First-principles data

When ScZrGa$_{4}$ (F-43m, cubic) is calculated with PBEsol, the volume per atom is 16.8 Å^3/atom.

We ran PET-OMat-S (machine-learned potential) on KCdP (P6$_{3}$/mmc, hexagonal) and found that its volume per atom is 29.0 Å^3/atom.

We ran MS0 on Al5PAsSb3 (Imm2) (at 3 GPa) and found that its volume per atom is 25.3 Å^3/atom.

We ran N12 on Ga$_{5}$P$_{4}$Sb (Cm, monoclinic) and found that its volume per atom is 21.3 Å^3/atom.

We ran LAK on AuGaTe$_{2}$ (I-42d, tetragonal) and found that its volume per atom is 31.9 Å^3/atom.

We ran HSE06 on Zr2RuIn (P4/mmm) (at 16 GPa) and found that its volume per atom is 17.8 Å^3/atom.

When HgZnS$_{2}$ (Cm, monoclinic) is calculated with r2SCAN, the volume per atom is 22.5 Å^3/atom.

When Ca3CuAl3Si2 (P-62m) is calculated with SCAN, the volume per atom is 19.7 Å^3/atom.

We ran PBEsol on ScInOSe$_{2}$ (P4/nmm, tetragonal) and found that its volume per atom is 20.0 Å^3/atom.

We ran HISS+SOC on MgIr$_{2}$Sn$_{2}$ (P-3m1, trigonal) (biaxially strained by -1.5% in the (11-20) plane) and found that its volume per atom is 18.1 Å^3/atom.

We ran HSE12s on CaZn (Pm-3m) and found that its volume per atom is 26.1 Å^3/atom.

We ran PET-OMat-S (machine-learned potential) on Li2VI3F (Immm) and found that its volume per atom is 27.5 Å^3/atom.

We ran MACE-MPA-0 (machine-learned potential) on Be3PbSSe2Te (No. 8) and found that its volume per atom is 22.2 Å^3/atom.

We ran PET-OMat-S+D3(BJ) (machine-learned potential) on SbOF (Pna2$_{1}$, orthorhombic) and found that its volume per atom is 16.8 Å^3/atom. Experimentally, SbOF (Pnma) has a volume of 16.62 Å³/atom (diffraction).

When BaIn$_{2}$O$_{4}$ (Fd-3m, cubic) (under 1.5 GPa) is calculated with MACE-MPA-0 (machine-learned potential), the volume per atom is 16.7 Å^3/atom. When BaIn2O4 (P21/c) at ambient pressure is measured, the volume is 14.68 Å³/atom (diffraction).

We ran PET-OMAD-S (machine-learned potential) on CaLaAsS (R3m, rhombohedral) and found that its volume per atom is 26.0 Å^3/atom.

When In$_{2}$Ga$_{3}$AlP$_{6}$ (P3m1, trigonal) is calculated with PET-MAD-S 1.6 (machine-learned potential), the volume per atom is 22.1 Å^3/atom.

We ran PBEsol on La$_{4}$Te$_{3}$SeS$_{3}$ (C2, monoclinic) and found that its volume per atom is 31.7 Å^3/atom.

We ran BEEF-vdW on Cu$_{2}$ZnSnS$_{4}$ (I-4, tetragonal) (biaxially strained by +1.2% in the (001) plane) and found that its volume per atom is 21.1 Å^3/atom. Experiment gives unstrained Cu2ZnSnS4 (I-4) a volume of 20.02 Å³/atom (293 K, diffraction).

When BaCdH$_{2}$O$_{2}$F$_{2}$ (Pm, monoclinic) is calculated with SevenNet-0 (machine-learned potential), the volume per atom is 14.8 Å^3/atom.

When Al6PAs4Sb (P3m1) is calculated with PBEsol, the volume per atom is 23.4 Å^3/atom.

When SrCu$_{3}$Ga (I4mm, tetragonal) is calculated with MACE-MPA-0 (machine-learned potential), the volume per atom is 18.9 Å^3/atom.

When TiAuIn (F-43m, cubic) (biaxially strained by +2% in the (001) plane) is calculated with PBEsol, the volume per atom is 20.6 Å^3/atom.

When NiAs-type MgTe is calculated with r2SCAN+rVV10, the volume per atom is 26.0 Å^3/atom. Experimentally, MgTe (P63mc) has a volume of 33.00 Å³/atom (diffraction).